- trigonal diiron silicide(10$\bar{1}$0) surface (P$\bar{3}$m1), thickness t = 6.8 Å: PBE work function 4.60 eV
- fcc lanthanum metal(001) surface (Fm$\bar{3}$m), thickness t = 10.3 Å: PBEsol work function 2.81 eV [expt.: La (P63/mmc): work function = 3.5 eV (photoelectric measurement)]